How well do first-principles methods describe NdCrOS2 (C2/m)?

Volume. Calculations give 16.86 Å³/atom with DFT-r2SCAN. In the lab it is 16.55 Å³/atom (diffraction).